Relaxed structures from a DFT study of interstitial Pt in RuSi (P213)

They can include metastable forms and reference structures, such as a clean host or a free molecule. Learned potentials proposed many of the starting structures, and made any amorphous part.

A periodic cell (PtRu36Si36, charge +4), relaxed in r2SCAN with forces of up to 0.11 eV/Å left:
73
Lattice="0 -4.7051 -9.4102 -9.4102 0 4.7051 -4.7051 9.4102 0" pbc="T T T"
Ru -5.266 2.956 -7.61
Si -2.749 -2.788 -7.471
Si -5.55 0.692 -7.235
Si -5.152 -4.305 -6.668
Ru -7.736 -0.467 -6.577
Si -5.086 5.13 -6.627
Ru -2.84 -0.555 -6.471
Ru -7.635 4.179 -6.518
Pt -5.403 -0.543 -5.433
Ru -11.175 1.821 -5.262
Ru -6.538 -2.989 -5.228
Ru -1.741 -2.956 -5.235
Si -9.027 -1.965 -5.151
Ru -6.603 1.882 -5.248
Si -4.01 -2.233 -5.106
Si -4.297 2.716 -5.088
Si -8.976 2.792 -5.082
Si -11.289 -0.411 -4.261
Si -1.826 -0.445 -4.251
Si -11.35 4.233 -4.273
Si -6.607 4.226 -4.291
Ru -8.838 -4.162 -4.147
Ru -8.927 0.567 -4.097
Ru -8.81 5.167 -4.107
Ru -4.123 5.227 -4.12
Si -7.083 -0.701 -4.013
Ru -3.893 0.607 -3.939
Ru -9.962 -1.833 -2.875
Ru -5.202 -1.839 -2.866
Ru -9.978 2.895 -2.872
Ru -5.255 2.898 -2.877
Ru -5.257 7.549 -2.863
Si -7.473 1.937 -2.78
Si -7.484 -2.846 -2.714
Si -12.155 1.908 -2.736
Si -2.694 2.004 -2.669
Si -7.464 6.588 -2.682
Si -9.858 0.392 -1.894
Si -5.082 0.383 -1.882
Si -9.83 5.095 -1.907
Si -5.104 5.101 -1.916
Ru -12.332 4.108 -1.767
Ru -7.605 4.122 -1.791
Ru -2.862 4.169 -1.766
Ru -7.628 -0.583 -1.733
Ru -2.851 -0.599 -1.706
Ru -6.52 1.752 -0.563
Ru -11.228 6.469 -0.557
Ru -11.173 1.793 -0.531
Ru -1.784 1.785 -0.513
Si -4.287 2.751 -0.463
Ru -6.487 6.429 -0.489
Si -8.973 -1.971 -0.362
Si -8.988 2.743 -0.414
Si -9.011 7.457 -0.432
Si -4.287 7.484 -0.419
Si -6.752 4.166 0.387
Si -11.344 4.26 0.432
Si -6.658 -0.429 0.451
Ru -4.161 0.554 0.548
Ru -8.903 5.254 0.525
Ru -4.05 5.287 0.509
Si -6.636 9.01 0.455
Ru -8.867 0.523 0.587
Ru -5.243 2.843 1.717
Ru -9.942 2.889 1.804
Ru -9.988 7.609 1.783
Si -7.503 1.911 1.948
Si -12.18 6.624 1.947
Si -7.602 6.737 1.894
Si -9.907 5.14 2.724
Si -9.836 0.378 2.795
Ru -12.321 8.839 2.926

A periodic cell (PtRu36Si36, charge +2), relaxed in r2SCAN with forces of up to 0.11 eV/Å left:
73
Lattice="0 -4.7051 -9.4102 -9.4102 0 4.7051 -4.7051 9.4102 0" pbc="T T T"
Ru -5.247 2.892 -7.634
Si -2.839 -2.813 -7.446
Si -5.045 -4.382 -6.748
Si -5.133 0.4 -6.685
Ru -7.552 -0.517 -6.603
Si -5.147 5.075 -6.627
Ru -2.914 -0.569 -6.481
Ru -7.574 4.137 -6.535
Ru -6.29 -3.086 -5.412
Ru -11.223 1.819 -5.264
Ru -6.44 1.889 -5.295
Ru -1.809 -2.938 -5.225
Si -4.224 -1.997 -5.096
Si -9.004 2.842 -5.121
Si -4.249 2.765 -5.076
Si -1.914 -0.446 -4.279
Si -6.362 -0.119 -4.295
Si -11.331 4.239 -4.33
Si -6.607 4.255 -4.286
Ru -8.861 -4.249 -4.211
Si -11.383 -0.349 -4.172
Ru -4.112 0.525 -4.15
Ru -8.952 0.678 -4.192
Pt -7.86 -1.7 -4.137
Ru -8.799 5.194 -4.143
Ru -4.15 5.234 -4.113
Ru -5.256 -1.892 -2.899
Ru -9.995 2.905 -2.889
Ru -5.239 2.872 -2.874
Ru -5.262 7.582 -2.908
Ru -10.073 -1.918 -2.809
Si -2.793 1.933 -2.787
Si -7.477 6.591 -2.762
Si -12.186 1.919 -2.75
Si -7.467 1.913 -2.747
Si -7.575 -3.037 -2.422
Si -5.127 0.345 -1.919
Si -9.835 0.392 -1.916
Si -9.789 5.098 -1.924
Si -5.093 5.079 -1.918
Ru -2.915 -0.621 -1.82
Ru -12.32 4.108 -1.771
Ru -7.583 4.109 -1.79
Ru -2.856 4.151 -1.758
Ru -7.618 -0.554 -1.706
Ru -1.867 1.698 -0.615
Ru -11.213 1.76 -0.55
Ru -6.478 6.464 -0.57
Ru -6.5 1.764 -0.545
Si -8.99 2.744 -0.453
Si -4.282 2.732 -0.458
Ru -11.178 6.439 -0.463
Si -9.019 -1.96 -0.384
Si -8.981 7.431 -0.444
Si -4.294 7.488 -0.45
Si -11.371 4.25 0.439
Si -6.619 4.264 0.416
Si -6.619 8.928 0.373
Si -6.641 -0.428 0.455
Ru -4.128 0.505 0.503
Ru -8.82 5.247 0.527
Ru -4.135 5.275 0.549
Ru -8.849 0.564 0.575
Ru -9.973 2.901 1.735
Ru -5.203 2.886 1.735
Ru -9.932 7.571 1.781
Si -7.434 1.942 1.906
Si -12.171 6.624 1.934
Si -7.433 6.622 1.898
Si -9.82 5.225 2.679
Si -9.808 0.371 2.772
Ru -12.305 8.815 2.864
Si -9.608 3.192 3.998

A periodic cell (PtRu36Si36, charge +2, atomic moments summing to 2 μB), relaxed in r2SCAN with forces of up to 0.16 eV/Å left:
73
Lattice="0 -4.7051 -9.4102 -9.4102 0 4.7051 -4.7051 9.4102 0" pbc="T T T"
Ru -5.255 2.885 -7.641
Si -2.845 -2.821 -7.448
Si -5.046 -4.395 -6.74
Si -5.136 0.395 -6.682
Ru -7.534 -0.528 -6.585
Si -5.166 5.065 -6.634
Ru -2.91 -0.568 -6.481
Ru -7.575 4.135 -6.536
Ru -6.295 -3.074 -5.425
Si -9.575 -1.564 -5.395
Ru -11.224 1.824 -5.258
Ru -6.438 1.891 -5.294
Ru -1.817 -2.938 -5.226
Si -4.226 -1.992 -5.108
Si -9.01 2.833 -5.131
Si -4.253 2.774 -5.076
Si -1.915 -0.441 -4.282
Si -11.344 4.249 -4.33
Si -6.609 4.256 -4.286
Ru -8.883 -4.25 -4.202
Si -11.377 -0.345 -4.19
Si -6.37 -0.087 -4.245
Ru -4.111 0.539 -4.156
Ru -8.927 0.675 -4.181
Pt -7.824 -1.715 -4.102
Ru -8.806 5.192 -4.145
Ru -4.15 5.243 -4.123
Ru -5.246 -1.884 -2.909
Ru -9.995 2.913 -2.897
Ru -5.24 2.883 -2.872
Ru -5.263 7.584 -2.91
Ru -10.094 -1.917 -2.827
Si -12.187 1.915 -2.762
Si -2.788 1.938 -2.799
Si -7.48 6.59 -2.764
Si -7.466 1.931 -2.745
Si -7.644 -3.046 -2.376
Si -9.832 0.393 -1.923
Si -5.122 0.36 -1.919
Si -9.789 5.105 -1.928
Si -5.09 5.091 -1.923
Ru -2.916 -0.618 -1.83
Ru -12.326 4.098 -1.775
Ru -7.59 4.116 -1.786
Ru -2.856 4.153 -1.769
Ru -7.581 -0.531 -1.718
Ru -1.877 1.7 -0.628
Ru -11.206 1.765 -0.561
Ru -6.482 6.465 -0.572
Ru -6.499 1.774 -0.542
Si -8.991 2.746 -0.454
Si -4.277 2.733 -0.457
Ru -11.169 6.438 -0.469
Si -9.028 -1.939 -0.398
Si -8.97 7.425 -0.444
Si -4.29 7.481 -0.446
Si -11.364 4.253 0.438
Si -6.61 4.265 0.421
Si -6.623 8.923 0.364
Si -6.633 -0.43 0.457
Ru -4.134 0.495 0.504
Ru -8.815 5.242 0.543
Ru -4.141 5.263 0.548
Ru -8.85 0.559 0.562
Ru -9.967 2.899 1.739
Ru -5.2 2.87 1.736
Ru -9.933 7.559 1.784
Si -7.438 1.937 1.899
Si -12.173 6.618 1.935
Si -7.432 6.612 1.908
Si -9.811 5.21 2.71
Si -9.807 0.372 2.77
Ru -12.306 8.817 2.859

A periodic cell (PtRu36Si36), relaxed in r2SCAN with forces of up to 0.14 eV/Å left:
73
Lattice="0 -4.7051 -9.4102 -9.4102 0 4.7051 -4.7051 9.4102 0" pbc="T T T"
Ru -5.251 2.89 -7.663
Si -2.834 -2.788 -7.46
Si -5.021 -4.392 -6.737
Si -5.14 0.391 -6.66
Si -5.16 5.094 -6.691
Ru -7.554 -0.512 -6.6
Ru -7.554 4.14 -6.551
Ru -2.916 -0.556 -6.467
Ru -6.311 -3.117 -5.437
Si -9.467 -1.684 -5.376
Ru -1.805 -2.927 -5.252
Ru -11.213 1.821 -5.268
Ru -6.431 1.905 -5.309
Si -4.25 -1.986 -5.114
Si -9 2.826 -5.133
Si -4.254 2.791 -5.085
Si -1.913 -0.426 -4.285
Si -11.347 4.234 -4.345
Si -6.591 4.272 -4.31
Ru -8.864 -4.22 -4.244
Si -11.363 -0.357 -4.246
Ru -8.919 0.672 -4.157
Ru -8.787 5.188 -4.172
Ru -4.159 5.261 -4.153
Pt -7.711 -1.666 -4.085
Ru -4.102 0.557 -4.141
Si -6.379 0.056 -4.038
Ru -10.092 -1.855 -2.86
Ru -5.181 -1.9 -2.896
Ru -9.995 2.925 -2.9
Ru -5.263 2.882 -2.876
Ru -5.266 7.59 -2.926
Si -12.182 1.92 -2.763
Si -2.795 1.965 -2.801
Si -7.481 6.607 -2.778
Si -7.501 1.965 -2.706
Si -7.637 -3.027 -2.382
Si -9.798 5.131 -1.95
Si -9.821 0.384 -1.908
Si -5.104 0.364 -1.871
Si -5.099 5.1 -1.946
Ru -2.897 -0.6 -1.815
Ru -12.323 4.119 -1.785
Ru -7.598 4.143 -1.793
Ru -2.876 4.181 -1.79
Ru -7.514 -0.457 -1.699
Ru -1.896 1.735 -0.63
Ru -11.204 1.781 -0.565
Ru -6.475 6.471 -0.582
Ru -6.489 1.826 -0.509
Ru -11.176 6.448 -0.462
Si -4.282 7.473 -0.453
Si -9.021 -1.914 -0.427
Si -8.994 2.769 -0.438
Si -4.268 2.759 -0.443
Si -8.966 7.423 -0.448
Si -11.37 4.268 0.432
Si -6.612 4.279 0.426
Si -6.607 8.957 0.366
Si -6.617 -0.401 0.472
Ru -4.127 0.507 0.509
Ru -8.817 5.247 0.536
Ru -8.849 0.571 0.563
Ru -4.13 5.263 0.555
Ru -9.979 2.91 1.748
Ru -5.193 2.889 1.757
Ru -9.922 7.567 1.783
Si -7.436 1.953 1.903
Si -12.16 6.614 1.917
Si -7.427 6.614 1.898
Si -9.805 5.178 2.732
Si -9.808 0.381 2.77
Ru -12.307 8.799 2.842

A periodic cell (PtRu36Si36, atomic moments summing to 2 μB), relaxed in r2SCAN with forces of up to 0.13 eV/Å left:
73
Lattice="0 -4.7051 -9.4102 -9.4102 0 4.7051 -4.7051 9.4102 0" pbc="T T T"
Ru -5.244 2.894 -7.659
Si -2.823 -2.782 -7.464
Si -5.017 -4.393 -6.74
Si -5.142 0.393 -6.668
Si -5.165 5.102 -6.694
Ru -7.543 -0.535 -6.602
Ru -7.555 4.14 -6.551
Ru -2.923 -0.552 -6.47
Ru -6.309 -3.12 -5.442
Si -9.462 -1.697 -5.373
Ru -1.811 -2.923 -5.251
Ru -11.216 1.819 -5.272
Ru -6.435 1.895 -5.312
Si -4.253 -1.981 -5.108
Si -8.997 2.828 -5.135
Si -4.258 2.79 -5.09
Si -1.912 -0.424 -4.289
Si -11.352 4.228 -4.345
Si -6.595 4.272 -4.315
Ru -8.857 -4.23 -4.245
Si -11.363 -0.36 -4.248
Ru -8.93 0.667 -4.178
Ru -8.789 5.195 -4.163
Ru -4.163 5.26 -4.152
Pt -7.707 -1.667 -4.078
Ru -4.102 0.557 -4.141
Si -6.381 0.059 -4.025
Ru -5.183 -1.887 -2.886
Ru -10.077 -1.839 -2.85
Ru -9.996 2.924 -2.9
Ru -5.265 2.888 -2.881
Ru -5.265 7.597 -2.924
Si -12.19 1.925 -2.764
Si -2.798 1.964 -2.8
Si -7.473 6.607 -2.776
Si -7.506 1.959 -2.712
Si -7.654 -3.022 -2.37
Si -9.826 0.398 -1.919
Si -5.09 0.376 -1.868
Si -9.791 5.128 -1.946
Si -5.105 5.1 -1.948
Ru -2.896 -0.603 -1.81
Ru -12.325 4.121 -1.784
Ru -7.594 4.137 -1.792
Ru -2.886 4.178 -1.79
Ru -7.52 -0.459 -1.704
Ru -1.901 1.737 -0.629
Ru -11.205 1.785 -0.565
Ru -6.473 6.47 -0.578
Ru -6.484 1.822 -0.517
Ru -11.173 6.442 -0.463
Si -4.28 7.478 -0.454
Si -9.026 -1.907 -0.416
Si -8.994 2.771 -0.437
Si -4.27 2.758 -0.444
Si -8.966 7.422 -0.449
Si -11.375 4.265 0.437
Si -6.608 4.275 0.427
Si -6.608 8.956 0.37
Si -6.621 -0.402 0.471
Ru -4.127 0.507 0.511
Ru -8.818 5.247 0.538
Ru -8.855 0.575 0.56
Ru -4.129 5.263 0.55
Ru -9.982 2.909 1.75
Ru -5.188 2.885 1.756
Ru -9.924 7.565 1.781
Si -7.427 1.941 1.897
Si -12.164 6.614 1.919
Si -7.422 6.61 1.897
Si -9.793 5.175 2.736
Si -9.803 0.383 2.777
Ru -12.297 8.8 2.835

A periodic cell (PtRu36Si36, charge -2), relaxed in r2SCAN with forces of up to 0.17 eV/Å left:
73
Lattice="0 -4.7051 -9.4102 -9.4102 0 4.7051 -4.7051 9.4102 0" pbc="T T T"
Ru -5.243 2.905 -7.669
Si -2.83 -2.779 -7.477
Si -5.02 -4.402 -6.744
Si -5.16 0.39 -6.667
Si -5.16 5.131 -6.721
Ru -7.49 -0.545 -6.607
Ru -7.559 4.15 -6.564
Ru -2.934 -0.544 -6.462
Ru -6.298 -3.121 -5.454
Si -9.447 -1.797 -5.381
Ru -1.815 -2.918 -5.253
Ru -11.204 1.821 -5.263
Ru -6.428 1.946 -5.297
Si -4.247 -1.994 -5.117
Si -8.986 2.829 -5.116
Si -4.256 2.808 -5.078
Si -11.346 4.236 -4.352
Ru -8.854 -4.233 -4.27
Si -11.355 -0.362 -4.255
Si -1.92 -0.416 -4.288
Si -6.589 4.278 -4.324
Ru -8.78 5.186 -4.16
Ru -4.172 5.274 -4.152
Pt -7.721 -1.679 -4.073
Si -6.384 0.027 -4.147
Ru -4.112 0.565 -4.137
Ru -8.922 0.68 -4.13
Ru -5.187 -1.9 -2.901
Ru -10.096 -1.829 -2.853
Ru -10.002 2.944 -2.89
Ru -5.259 2.896 -2.868
Ru -5.27 7.606 -2.925
Si -12.192 1.94 -2.765
Si -2.812 1.982 -2.801
Si -7.475 6.61 -2.776
Si -7.484 1.959 -2.722
Si -7.607 -3.023 -2.368
Si -5.129 0.349 -1.891
Si -9.837 0.405 -1.916
Si -9.785 5.146 -1.941
Si -5.106 5.109 -1.944
Ru -2.912 -0.61 -1.813
Ru -12.329 4.134 -1.773
Ru -7.594 4.135 -1.788
Ru -2.889 4.198 -1.785
Ru -7.552 -0.457 -1.704
Ru -1.945 1.734 -0.631
Ru -11.215 1.791 -0.563
Ru -6.474 6.472 -0.578
Ru -6.488 1.813 -0.521
Si -4.271 2.741 -0.457
Si -4.277 7.478 -0.453
Si -9.03 -1.902 -0.418
Si -9 2.777 -0.426
Ru -11.17 6.44 -0.437
Si -8.966 7.417 -0.437
Si -6.597 4.269 0.423
Si -6.626 8.955 0.369
Si -6.63 -0.414 0.465
Ru -4.148 0.487 0.505
Si -11.382 4.272 0.453
Ru -8.86 0.58 0.572
Ru -8.801 5.242 0.552
Ru -4.126 5.267 0.559
Ru -5.17 2.868 1.74
Ru -9.995 2.919 1.762
Ru -9.919 7.555 1.794
Si -7.414 1.935 1.891
Si -12.15 6.599 1.93
Si -7.417 6.615 1.907
Si -9.802 0.387 2.796
Si -9.741 5.156 2.788
Ru -12.295 8.791 2.825

A periodic cell (PtRu36Si36, charge -1, atomic moments summing to 1 μB), relaxed in r2SCAN with forces of up to 0.14 eV/Å left:
73
Lattice="0 -4.7051 -9.4102 -9.4102 0 4.7051 -4.7051 9.4102 0" pbc="T T T"
Ru -5.248 2.889 -7.662
Si -2.829 -2.784 -7.466
Si -5.017 -4.396 -6.742
Si -5.15 0.387 -6.662
Si -5.164 5.103 -6.702
Ru -7.539 -0.524 -6.616
Ru -7.557 4.138 -6.556
Ru -2.924 -0.553 -6.465
Ru -6.306 -3.123 -5.444
Si -9.466 -1.694 -5.372
Ru -1.811 -2.927 -5.253
Ru -11.211 1.822 -5.27
Ru -6.434 1.91 -5.303
Si -4.252 -1.988 -5.113
Si -8.996 2.825 -5.127
Si -4.258 2.794 -5.086
Si -1.915 -0.423 -4.287
Si -11.35 4.233 -4.348
Si -6.593 4.271 -4.316
Ru -8.863 -4.231 -4.247
Si -11.361 -0.355 -4.246
Ru -8.786 5.189 -4.166
Ru -4.164 5.263 -4.154
Pt -7.707 -1.673 -4.089
Ru -4.107 0.558 -4.138
Ru -8.929 0.673 -4.145
Si -6.39 0.058 -4.035
Ru -5.182 -1.897 -2.893
Ru -10.09 -1.842 -2.856
Ru -9.999 2.932 -2.897
Ru -5.265 2.884 -2.875
Ru -5.265 7.598 -2.928
Si -12.188 1.927 -2.764
Si -2.801 1.968 -2.8
Si -7.474 6.608 -2.779
Si -7.5 1.962 -2.706
Si -7.645 -3.022 -2.377
Si -9.824 0.391 -1.912
Si -5.102 0.362 -1.87
Si -9.794 5.135 -1.949
Si -5.101 5.1 -1.947
Ru -2.897 -0.603 -1.812
Ru -12.326 4.124 -1.782
Ru -7.595 4.139 -1.794
Ru -2.879 4.185 -1.789
Ru -7.517 -0.457 -1.703
Ru -1.905 1.736 -0.631
Ru -11.206 1.783 -0.566
Ru -6.471 6.47 -0.582
Ru -6.483 1.824 -0.512
Ru -11.176 6.444 -0.46
Si -4.278 7.475 -0.451
Si -9.027 -1.909 -0.426
Si -8.995 2.774 -0.435
Si -4.267 2.755 -0.444
Si -8.967 7.421 -0.449
Si -11.374 4.269 0.438
Si -6.607 4.273 0.424
Si -6.61 8.956 0.37
Si -6.619 -0.402 0.469
Ru -4.131 0.5 0.507
Ru -8.816 5.247 0.534
Ru -8.852 0.577 0.562
Ru -4.128 5.261 0.555
Ru -9.985 2.912 1.752
Ru -5.182 2.88 1.755
Ru -9.921 7.563 1.782
Si -7.426 1.946 1.899
Si -12.159 6.61 1.919
Si -7.422 6.608 1.901
Si -9.781 5.176 2.745
Si -9.8 0.385 2.779
Ru -12.298 8.797 2.832

A periodic cell (PtRu36Si36, charge +1, atomic moments summing to 1 μB), relaxed in r2SCAN with forces of up to 0.13 eV/Å left:
73
Lattice="0 -4.7051 -9.4102 -9.4102 0 4.7051 -4.7051 9.4102 0" pbc="T T T"
Ru -5.251 2.888 -7.64
Si -2.842 -2.816 -7.45
Si -5.042 -4.388 -6.744
Si -5.14 0.394 -6.681
Ru -7.542 -0.516 -6.604
Si -5.15 5.08 -6.643
Ru -2.917 -0.57 -6.477
Ru -7.572 4.137 -6.538
Ru -6.292 -3.092 -5.413
Ru -11.224 1.828 -5.262
Ru -6.436 1.898 -5.29
Ru -1.813 -2.941 -5.226
Si -4.226 -2.002 -5.101
Si -9.005 2.836 -5.121
Si -4.25 2.77 -5.074
Si -1.916 -0.445 -4.28
Si -6.364 -0.106 -4.282
Si -11.335 4.24 -4.333
Si -6.602 4.253 -4.288
Ru -8.864 -4.253 -4.213
Si -11.379 -0.339 -4.178
Ru -8.945 0.677 -4.179
Pt -7.849 -1.699 -4.137
Ru -4.112 0.529 -4.149
Ru -8.795 5.187 -4.146
Ru -4.152 5.238 -4.118
Ru -5.248 -1.898 -2.906
Ru -9.998 2.911 -2.89
Ru -5.239 2.873 -2.867
Ru -5.262 7.586 -2.911
Ru -10.088 -1.915 -2.819
Si -12.189 1.921 -2.753
Si -2.795 1.938 -2.79
Si -7.476 6.592 -2.765
Si -7.466 1.919 -2.745
Si -7.579 -3.036 -2.419
Si -5.134 0.339 -1.918
Si -9.833 0.383 -1.915
Si -9.79 5.104 -1.927
Si -5.091 5.083 -1.919
Ru -2.916 -0.621 -1.823
Ru -12.323 4.109 -1.77
Ru -7.586 4.111 -1.788
Ru -2.853 4.16 -1.761
Ru -7.606 -0.542 -1.703
Ru -1.878 1.699 -0.621
Ru -11.212 1.76 -0.556
Ru -6.479 6.463 -0.573
Ru -6.499 1.77 -0.54
Si -8.993 2.744 -0.452
Si -4.278 2.731 -0.457
Ru -11.178 6.438 -0.46
Si -9.024 -1.957 -0.397
Si -8.978 7.428 -0.444
Si -4.291 7.483 -0.447
Si -11.371 4.253 0.44
Si -6.615 4.262 0.417
Si -6.619 8.93 0.369
Si -6.64 -0.427 0.456
Ru -4.133 0.497 0.502
Ru -8.816 5.245 0.532
Ru -8.851 0.565 0.574
Ru -4.137 5.268 0.552
Ru -9.975 2.904 1.737
Ru -5.201 2.876 1.737
Ru -9.931 7.567 1.782
Si -7.436 1.939 1.91
Si -12.168 6.62 1.93
Si -7.43 6.618 1.903
Si -9.81 5.222 2.697
Si -9.804 0.373 2.778
Ru -12.305 8.812 2.856
Si -9.605 3.178 4.006

A periodic cell (PtRu36Si36, charge +1, atomic moments summing to 3 μB), relaxed in r2SCAN with forces of up to 0.18 eV/Å left:
73
Lattice="0 -4.7051 -9.4102 -9.4102 0 4.7051 -4.7051 9.4102 0" pbc="T T T"
Ru -5.254 2.883 -7.638
Si -2.839 -2.816 -7.456
Si -5.042 -4.4 -6.746
Si -5.145 0.393 -6.683
Ru -7.516 -0.541 -6.591
Si -5.174 5.075 -6.649
Ru -2.918 -0.562 -6.481
Ru -7.577 4.133 -6.54
Ru -6.289 -3.078 -5.436
Si -9.564 -1.588 -5.386
Ru -11.222 1.824 -5.264
Ru -6.442 1.896 -5.288
Ru -1.823 -2.937 -5.227
Si -4.226 -1.991 -5.106
Si -9.005 2.828 -5.125
Si -4.26 2.778 -5.078
Si -1.918 -0.435 -4.285
Si -11.346 4.249 -4.336
Si -6.611 4.255 -4.293
Ru -8.881 -4.264 -4.206
Si -11.374 -0.341 -4.196
Si -6.377 -0.083 -4.239
Ru -4.113 0.543 -4.153
Ru -8.932 0.666 -4.175
Pt -7.807 -1.731 -4.098
Ru -8.805 5.192 -4.141
Ru -4.157 5.246 -4.129
Ru -5.241 -1.879 -2.906
Ru -10 2.918 -2.896
Ru -5.243 2.884 -2.872
Ru -5.262 7.593 -2.911
Ru -10.091 -1.895 -2.828
Si -12.194 1.922 -2.764
Si -2.792 1.942 -2.796
Si -7.472 6.591 -2.767
Si -7.465 1.927 -2.748
Si -7.663 -3.043 -2.359
Si -9.839 0.405 -1.927
Si -5.118 0.36 -1.916
Si -9.786 5.109 -1.926
Si -5.093 5.091 -1.925
Ru -2.914 -0.62 -1.828
Ru -12.329 4.102 -1.772
Ru -7.588 4.112 -1.787
Ru -2.863 4.156 -1.767
Ru -7.59 -0.524 -1.721
Ru -1.888 1.701 -0.628
Ru -11.21 1.771 -0.561
Ru -6.48 6.464 -0.573
Ru -6.496 1.771 -0.544
Si -4.276 2.727 -0.46
Ru -11.168 6.434 -0.463
Si -9.035 -1.931 -0.394
Si -8.993 2.752 -0.448
Si -8.971 7.421 -0.447
Si -4.286 7.482 -0.444
Si -11.37 4.254 0.444
Si -6.603 4.262 0.419
Si -6.626 8.921 0.366
Si -6.638 -0.434 0.454
Ru -4.137 0.487 0.502
Ru -8.811 5.241 0.544
Ru -4.14 5.262 0.547
Ru -8.855 0.566 0.564
Ru -9.973 2.903 1.745
Ru -5.19 2.863 1.731
Ru -9.933 7.553 1.783
Si -7.428 1.931 1.892
Si -12.174 6.614 1.935
Si -7.428 6.607 1.91
Si -9.787 5.204 2.727
Si -9.798 0.377 2.781
Ru -12.296 8.815 2.847

A periodic cell (PtRu36Si36, charge +3, atomic moments summing to 1 μB), relaxed in r2SCAN with forces of up to 0.12 eV/Å left:
73
Lattice="0 -4.7051 -9.4102 -9.4102 0 4.7051 -4.7051 9.4102 0" pbc="T T T"
Ru -5.259 2.95 -7.613
Si -2.755 -2.785 -7.471
Si -5.552 0.687 -7.237
Si -5.148 -4.304 -6.669
Ru -7.735 -0.477 -6.569
Si -5.091 5.126 -6.627
Ru -2.838 -0.553 -6.472
Ru -7.64 4.181 -6.528
Pt -5.397 -0.53 -5.43
Ru -11.176 1.821 -5.261
Ru -6.544 -2.983 -5.249
Ru -1.748 -2.954 -5.232
Ru -6.61 1.894 -5.242
Si -4.022 -2.24 -5.104
Si -9.026 -1.966 -5.143
Si -4.302 2.712 -5.088
Si -8.978 2.792 -5.082
Si -11.293 -0.41 -4.258
Si -1.831 -0.444 -4.251
Si -11.347 4.239 -4.279
Si -6.613 4.223 -4.295
Ru -8.836 -4.163 -4.146
Ru -8.934 0.57 -4.093
Ru -8.814 5.155 -4.105
Ru -4.127 5.225 -4.121
Si -7.078 -0.688 -4.015
Ru -3.89 0.612 -3.934
Ru -9.964 -1.838 -2.877
Ru -5.196 -1.836 -2.854
Ru -9.984 2.897 -2.87
Ru -5.254 2.899 -2.872
Ru -5.258 7.547 -2.867
Si -7.469 1.934 -2.781
Si -7.47 -2.844 -2.726
Si -12.161 1.91 -2.734
Si -2.691 2.01 -2.667
Si -7.471 6.593 -2.687
Si -9.86 0.389 -1.892
Si -5.077 0.382 -1.879
Si -9.826 5.099 -1.906
Si -5.103 5.1 -1.915
Ru -12.334 4.11 -1.764
Ru -7.608 4.117 -1.784
Ru -2.857 4.173 -1.767
Ru -7.63 -0.586 -1.736
Ru -2.842 -0.595 -1.702
Ru -6.519 1.748 -0.563
Ru -11.228 6.468 -0.555
Ru -11.169 1.795 -0.53
Ru -1.783 1.784 -0.513
Si -4.283 2.751 -0.46
Ru -6.487 6.429 -0.494
Si -8.975 -1.978 -0.366
Si -8.988 2.74 -0.412
Si -9.011 7.459 -0.431
Si -4.287 7.482 -0.422
Si -6.655 -0.432 0.446
Si -6.748 4.169 0.387
Si -11.345 4.262 0.432
Ru -4.158 0.551 0.543
Ru -8.9 5.257 0.528
Ru -4.051 5.283 0.506
Si -6.633 9.009 0.459
Ru -8.865 0.522 0.585
Ru -5.244 2.845 1.717
Ru -9.943 2.891 1.803
Ru -9.989 7.609 1.783
Si -7.5 1.909 1.943
Si -12.181 6.624 1.946
Si -7.599 6.736 1.897
Si -9.903 5.14 2.729
Si -9.834 0.375 2.795
Ru -12.321 8.836 2.923

A periodic cell (PtRu36Si36, charge +2), relaxed in r2SCAN with forces of up to 0.14 eV/Å left:
73
Lattice="0 -4.7051 -9.4102 -9.4102 0 4.7051 -4.7051 9.4102 0" pbc="T T T"
Ru -5.262 2.934 -7.633
Si -2.799 -2.731 -7.469
Si -4.989 0.652 -6.812
Si -5.078 -4.312 -6.669
Si -5.144 5.139 -6.671
Ru -7.684 -0.507 -6.576
Ru -2.881 -0.519 -6.493
Ru -7.589 4.153 -6.514
Ru -6.426 -3.036 -5.344
Si -9.184 -1.977 -5.289
Ru -6.451 1.775 -5.286
Ru -11.293 1.868 -5.273
Ru -1.792 -2.919 -5.243
Si -4.082 -2.089 -5.089
Si -5.836 -0.589 -5.084
Si -4.279 2.78 -5.079
Si -9.062 2.899 -5.141
Si -11.324 -0.385 -4.296
Si -1.885 -0.38 -4.286
Si -11.389 4.263 -4.309
Si -6.617 4.254 -4.297
Ru -8.854 -4.145 -4.199
Ru -9.049 0.783 -4.241
Ru -4.056 0.561 -4.121
Ru -8.803 5.215 -4.127
Ru -4.173 5.252 -4.122
Pt -7.573 -1.148 -3.93
Ru -5.183 -1.857 -2.852
Ru -10.022 -1.837 -2.855
Ru -5.274 2.877 -2.885
Ru -10.027 2.985 -2.898
Ru -5.293 7.6 -2.907
Si -7.479 1.886 -2.775
Si -12.179 1.975 -2.78
Si -2.799 1.981 -2.735
Si -7.493 6.634 -2.723
Si -7.518 -2.936 -2.549
Si -9.848 0.438 -1.952
Si -5.159 0.415 -1.948
Si -9.796 5.145 -1.897
Si -5.154 5.107 -1.938
Ru -2.921 -0.554 -1.759
Ru -7.608 4.125 -1.78
Ru -12.359 4.161 -1.784
Ru -2.936 4.17 -1.783
Ru -7.599 -0.485 -1.54
Ru -11.209 1.822 -0.567
Ru -1.87 1.792 -0.557
Ru -6.519 1.831 -0.509
Ru -11.211 6.463 -0.49
Ru -6.511 6.49 -0.546
Si -9.018 -1.944 -0.383
Si -9.023 2.796 -0.415
Si -4.318 2.804 -0.39
Si -9.01 7.475 -0.406
Si -4.33 7.516 -0.449
Si -11.393 4.273 0.426
Si -6.657 4.295 0.431
Si -6.675 9.001 0.422
Ru -4.122 5.301 0.497
Si -6.635 -0.338 0.569
Ru -8.893 0.608 0.598
Ru -4.163 0.598 0.578
Ru -8.866 5.27 0.56
Ru -10.015 2.927 1.788
Ru -5.253 3.005 1.847
Ru -9.97 7.618 1.808
Si -7.477 1.97 1.912
Si -12.212 6.672 1.922
Si -7.48 6.651 1.936
Si -9.926 5.165 2.745
Si -9.879 0.403 2.77
Ru -12.354 8.87 2.878
